FeSe (P4/nmm): theory against experiment

Cohesive energy. Calculations give 4.01 eV/atom with r²SCAN. Measurements give 707 kJ/mol, or 3.66 eV per atom (heats of formation).

Volume. Calculations give 22.31 Å³/atom with r²SCAN. Measurements give 19.65 Å³/atom (293 K, diffraction).

Density. Calculations give 5.02 g/cm³ with r²SCAN. Experiment gives 6.7 g/cm³ (300 K) and 6.78 g/cm³.

Formation energy. Calculations give -0.411 eV/atom with r²SCAN. Experiment gives -75.3 kJ/mol, or -0.39 eV/atom (formation enthalpy, 298 K) and -69 kJ/mol, or -0.358 eV/atom (formation enthalpy, 298 K).

Bulk modulus. Calculations give 19 GPa with r²SCAN. In the lab it is 30 GPa (tetragonal, high-pressure X-ray diffraction) and 31 GPa (high-resolution neutron powder diffraction).